With hybrid DFT (HSE06), we obtain for SrO₃ [Aea2] a calculated bandgap energy of 4.48 eV.

Calculations on Sr2Ag5Cd5 [Pmmm] with DFT (r2SCAN) yield a shear modulus G of 23 GPa and an E of 61 GPa.

With DFT (r2SCAN), we obtain for O3-type NaCrS₂ an atomic volume of 17.9 Å^3/atom. In the lab, it shows a volume of 17.77 Å³/atom (300 K, diffraction).

Calculations on MgZn₂S₃ [Cmc2₁] with DD-RSH-CAM with spin-orbit coupling yield an offset of the lowest direct gap above the band gap calculated with DD-RSH-CAM of 0.00 eV.

With DFT (r2SCAN), we obtain for Li3BiS3 [P-31m] (remark: without LO-TO splitting) a top zone-centre optical mode of 414 1/cm.

With r2SCAN, without spin-orbit coupling, over all directions, we obtain for Ag₂ZnSiO₄ [Pc] a CBM effective mass of 0.36 m_e.

With hybrid DFT (HSE06), we obtain for AgCuGa₂Te₂S₂ [C2] a calculated min. direct gap of 1.39 eV.

Calculations on FeIr₅ [C2/m] with DFT (r2SCAN) yield an atomic volume of 13.9 Å^3/atom.

With DFT (PBEsol), we obtain for BiSc₂O₂ [I4/mmm] an electrical resistivity of a square nanowire 8 nm wide at room temperature of 27.6 micro-ohm cm.

With DFT (r2SCAN), we obtain for K3Nb8O10F4 [P4mm] (remark: the magnetic order is undecided) a net spin moment of 0.01 μ_B/atom.

With a fit to the RPA's screening (on r2SCAN's bands), we obtain for langbeinite-type K₂Mg₂Be₃F₁₂ a screening wavenumber of 1.45 Å⁻¹.

With r2SCAN, from the Fermi surface, we obtain for Sr₅Ga₃ [I4/mcm] an average plasma frequency ωp of 1.69 eV.

With DFT (r2SCAN), we obtain for ordered Mg₀.₁₂₅Zn₀.₈₇₅Se [C2] a net spin moment of 0.00 μ_B/atom.

With DFT (PBEsol), we obtain for Li₂BaPb₃ [P6/mmm] an atomic volume of 27.6 Å^3/atom.

With r2SCAN+U, we obtain for Cu₂CoSiO₅ [C2/c] a largest atomic magnetic moment of 2.98 μ_B, a Js of 0.00 T and an energy gain of the FM state over the most stable alternative spin configuration of -35 meV per magnetic atom.

Calculations on LiZr₂Rh₃ [P3̄m1] with DFT (r2SCAN) yield a net spin moment of 0.00 μ_B/atom.

With DFT (r2SCAN), we obtain for HfPt₅P [P4/mmm] a theoretical density of 17.83 g/cm³, an energy above the convex hull of competing phases of 2 meV atom⁻¹, a cohesive energy per atom of 6.32 eV atom⁻¹ and a D(EF) of 0.35 per eV per atom.

With hybrid DFT (HSE06), we obtain for BaP₈ [P1̄] a calculated min. direct gap of 1.80 eV.

With DFT (r2SCAN), we obtain for CaCdSi₂P₄(110) [I4̄] a γ_surf of 0.74 J m⁻².

With DFT (r2SCAN), we obtain for Cu₃Cr₄Te₈ [Imm2] a ΔEf of -0.37 eV atom⁻¹.

Calculations on Dy₉B₅S₂₁ [R3] with DFT (r2SCAN) (remark: 4f moments left out) yield a net spin moment of 0.00 μ_B/atom.

Calculations on S(314̄2) [R3̄] with r2SCAN+rVV10 yield a γ_surf of 0.17 J m⁻².

With r2SCAN, with independent particles, we obtain for Al a k_film(193 nm) of 2.33, a n (film, λ = 193 nm) of 0.15 and a thickness for OD 3 at 193 nm of 52 nm.

Calculations on Bi2TeS2 [R-3m] with r2SCAN+rVV10 yield a net spin moment of 0.00 μ_B/atom.

Calculations on Pd₅TlSb [P4/mmm] with DFT (r2SCAN) yield a shear modulus G of 45 GPa and an E of 121 GPa.

Calculations on LiCaGaN₂ [P2₁/c] with r2SCANh yield a calculated min. direct gap of 3.52 eV, a calculated fundamental gap including spin–orbit effects of 3.52 eV, a theoretical density of 4.13 g/cm³ and an energy above the convex hull of competing phases of -42 meV atom⁻¹. When LiCaGaN2 (monoclinic) is measured, the density is 4.042 g/cm³ (173 K, calculated from X-ray cell).

Calculations on Mg₆Cd₃In [P2₁/m] with DFT (r2SCAN) yield a bulk modulus K of 47 GPa.

With DFT (PBEsol), we obtain for ZrNb₂C₃ [P3̄m1] a room-temperature resistivity of 21.7 micro-ohm cm.

Calculations on TiTa2Mo [F-43m] with G0W0 from r2SCAN yield an inelastic lifetime τ of 2 eV electrons in the G0W0 approximation of 6.5 fs, a single-shot GW inelastic MFP of excited electrons at 2 eV of 3.3 nm, a single-shot GW inelastic MFP of excited electrons at 5 eV of 0.5 nm, a G0W0 hole lifetime at 2 eV of 2.9 fs and an inelastic mean free path (IMFP) of 2 eV holes from G₀W₀ of 0.9 nm.

With r2SCAN with independent particles and r2SCANh's gap, where absorption reaches 1 per μm, we obtain for stannite Cu2CdSiTe4 [I-42m] (gap: own, wavelength: 1550, thickness: 500) an optical absorption edge taken at α = 1 μm⁻¹ of 1.36 eV.

With DFT (r2SCAN), we obtain for V₅P₃(101̄0) [P6₃/mcm] a γ_surf of 1.74 J m⁻².

With r2SCAN+rVV10, we obtain for Mg(OH)F [Pnma] a phonon thermal conductivity κph in the direction where it is highest, from the Boltzmann equation with r2SCAN at room temperature of 15.56 W/m-K.